First-principles data

PBEsol run on monoclinic Fe1 K1 Se2 [No. 15], +1.5% biaxial strain in the (001) plane finished: lattice constant a = 7.223 Å, lattice constant b = 11.69 Å, lattice constant c = 5.401 Å, density = 3.992 g/cm³, mean distance to the nearest neighbour = 2.567 Å, shortest distance from Se to its first shell of neighbours = 2.310 Å
PBE run on rhombohedral Hf1 Li8 O6 [No. 148] finished: lattice constant a = 5.492 Å, lattice constant c = 15.48 Å, density = 4.065 g/cm³, mean distance to the nearest neighbour = 1.942 Å, shortest distance from Li to its first shell of neighbours = 1.895 Å, longest distance from Li to its first shell of neighbours = 2.139 Å
PBE run on hexagonal magnesium germanium nitride (MgGeN2) [No. 187] finished: lattice constant a = 3.539 Å, lattice constant c = 4.182 Å, density = 4.575 g/cm³, mean distance to the nearest neighbour = 2.043 Å [observed: MgGeN2 (Pna21): density = 4.41 g/cm³ (X-ray density, X-ray powder diffraction)]
PBEsol run on tetragonal N5 Nb2 Ti2 V1 [No. 107] finished: lattice constant a = 3.014 Å, lattice constant c = 21.35 Å, density = 6.894 g/cm³, mean distance to the nearest neighbour = 2.088 Å, shortest distance from Nb to its first shell of neighbours = 2.074 Å, longest distance from Nb to its first shell of neighbours = 2.216 Å
PBE run on rhombohedral Cd1 Hg1 Se1 Te1 [No. 160], at 3 GPa finished: lattice constant a = 4.452 Å, lattice constant c = 21.75 Å, density = 6.932 g/cm³, mean distance to the nearest neighbour = 2.690 Å, shortest distance from Se to its first shell of neighbours = 2.654 Å, longest distance from Se to its first shell of neighbours = 2.673 Å
LDA run on HfZrNi2Sn2 [R3m], -2% uniaxial strain along [0001] finished: lattice constant a = 4.259 Å, lattice constant c = 20.34 Å, density = 9.736 g/cm³, mean distance to the nearest neighbour = 2.549 Å, shortest distance from Ni to its first shell of neighbours = 2.541 Å, longest distance from Ni to its first shell of neighbours = 2.602 Å
PBE+U run on orthorhombic Eu1 Rh2 Zn10 [No. 63] finished: lattice constant a = 9.009 Å, lattice constant b = 10.59 Å, lattice constant c = 8.931 Å
PBEsol run on rhombohedral Ag1 Au3 O2 [No. 166] finished: lattice constant a = 5.997 Å, lattice constant c = 9.975 Å, density = 11.72 g/cm³, mean distance to the nearest neighbour = 2.066 Å, shortest distance from Ag to its first shell of neighbours = 2.277 Å, longest distance from Ag to its first shell of neighbours = 2.277 Å
LDA run on Pt2CuAl [P4/mmm], +3% uniaxial strain along [110] finished: lattice constant a = 3.983 Å, lattice constant c = 3.407 Å, density = 14.78 g/cm³, mean distance to the nearest neighbour = 2.621 Å, shortest distance from Pt to its first shell of neighbours = 2.621 Å, longest distance from Pt to its first shell of neighbours = 2.859 Å
PBEsol run on hexagonal Al1 As3 Mn2 [No. 187], at 3 GPa finished: lattice constant a = 3.713 Å, lattice constant c = 8.013 Å, density = 6.276 g/cm³, mean distance to the nearest neighbour = 2.489 Å, shortest distance from Mn to its first shell of neighbours = 2.449 Å, longest distance from Mn to its first shell of neighbours = 2.715 Å
PBEsol run on hexagonal N4 Nb3 Ta1 [No. 187], +0.75% uniaxial strain along [0001] finished: lattice constant a = 5.855 Å, lattice constant c = 2.881 Å, density = 10.01 g/cm³, mean distance to the nearest neighbour = 2.212 Å, shortest distance from N to its first shell of neighbours = 2.206 Å, longest distance from N to its first shell of neighbours = 2.230 Å
PBE run on Si2GeO6 [C2] finished: lattice constant a = 8.806 Å, lattice constant b = 4.999 Å, lattice constant c = 5.573 Å, density = 3.043 g/cm³, mean distance to the nearest neighbour = 1.645 Å, β of the conventional cell = 90.66 °
PBEsol run on γ′-TaCo3, +3% biaxial strain in the (111) plane finished: lattice constant a = 3.640 Å, density = 12.33 g/cm³, mean distance to the nearest neighbour = 2.534 Å, shortest distance from Co to its first shell of neighbours = 2.534 Å, longest distance from Co to its first shell of neighbours = 2.613 Å, strain normal to the (111) plane = -1.677 % [observed: unstrained TaCo3 (α, Cu3Au type, Pm-3m): a = 3.647 Å (metastable phase, X-ray diffraction), density = 12.25 g/cm³ (X-ray density, metastable phase, X-ray diffraction)]
rev-vdW-DF2 run on CdI2-type hafnium(IV) selenide finished: lattice constant a = 3.734 Å, lattice constant c = 6.166 Å, density = 7.503 g/cm³, mean distance to the nearest neighbour = 2.674 Å [observed: a = 3.748 Å (CdI2 type), density = 7.46 g/cm³]
PBEsol run on tetragonal Cl1 Fe1 O3 Sr2 [No. 129], no spin finished: lattice constant a = 3.782 Å, lattice constant c = 14.42 Å, density = 5.064 g/cm³, mean distance to the nearest neighbour = 2.205 Å [observed: Cl1 Fe1 O3 Sr2 (P4/nmm): a = 3.92, c = 14.297 Å]
PBEsol run on trigonal Si7 Sn1 [No. 156], -2% biaxial strain in the (0001) plane finished: lattice constant a = 3.837 Å, lattice constant c = 13.11 Å, density = 3.132 g/cm³, mean distance to the nearest neighbour = 2.363 Å, shortest distance from Sn to its first shell of neighbours = 2.489 Å, longest distance from Sn to its first shell of neighbours = 2.579 Å
PBEsol run on tetragonal Hf1 O6 Sr2 Ti1 [No. 123] finished: lattice constant a = 5.654 Å, lattice constant c = 4.033 Å, density = 6.410 g/cm³, mean distance to the nearest neighbour = 2.141 Å, shortest distance from Hf to its first shell of neighbours = 2.016 Å, longest distance from Hf to its first shell of neighbours = 2.057 Å
PBEsol run on hexagonal B4 Rh5 [No. 194], +1% uniaxial strain along [11-20] finished: lattice constant a = 3.319 Å, lattice constant c = 19.95 Å, density = 9.679 g/cm³, mean distance to the nearest neighbour = 2.114 Å, shortest distance from Rh to its first shell of neighbours = 2.066 Å, longest distance from Rh to its first shell of neighbours = 2.287 Å [observed: unstrained B4 Rh5 (hexagonal, P63/mmc): a = 3.306, c = 20.394 Å, density = 9.6 g/cm³ (theoretical density)]
r2SCAN run on rutile TiO2 [P42/mnm], -1% biaxial strain in the (001) plane finished: lattice constant a = 4.551 Å, lattice constant c = 2.973 Å, density = 4.307 g/cm³, mean distance to the nearest neighbour = 1.949 Å, shortest distance from O to its first shell of neighbours = 1.949 Å, longest distance from O to its first shell of neighbours = 1.958 Å [observed: unstrained TiO2 (rutile, P42/mnm): a = 4.584, c = 2.953 Å, density = 4.23 g/cm³]
PBEsol run on monoclinic Ge3 Sn2 Te5 [No. 12], +1% biaxial strain in the (001) plane finished: lattice constant a = 14.39 Å, lattice constant b = 4.319 Å, lattice constant c = 10.42 Å, density = 6.436 g/cm³, mean distance to the nearest neighbour = 2.987 Å, shortest distance from Ge to its first shell of neighbours = 2.950 Å
PBEsol run on monoclinic Ge1 O4 Ti1 [No. 4] finished: lattice constant a = 5.695 Å, lattice constant b = 5.187 Å, lattice constant c = 7.572 Å, density = 2.739 g/cm³, mean distance to the nearest neighbour = 1.764 Å, β of the conventional cell = 90.31 °
PBEsol run on tetragonal lead(II) titanate [No. 99] finished: lattice constant a = 3.870 Å, lattice constant c = 4.195 Å, density = 8.008 g/cm³, mean distance to the nearest neighbour = 1.997 Å [observed: a = 3.899, c = 4.15 Å (298 K, diffraction), density = 7.9 g/cm³ (single crystal)]
PBE run on MgCu3O4 [P-43m] finished: lattice constant a = 4.560 Å, density = 4.885 g/cm³, mean distance to the nearest neighbour = 1.973 Å, shortest distance from O to its first shell of neighbours = 1.971 Å, longest distance from O to its first shell of neighbours = 1.984 Å
PBEsol run on rhombohedral Bi2 Fe1 O6 Sc1 [No. 146], +1% biaxial strain in the (0001) plane (remark: not the ground state) finished: lattice constant a = 5.697 Å, lattice constant c = 13.96 Å, density = 7.806 g/cm³, mean distance to the nearest neighbour = 2.061 Å, shortest distance from Fe to its first shell of neighbours = 1.959 Å, longest distance from Fe to its first shell of neighbours = 2.157 Å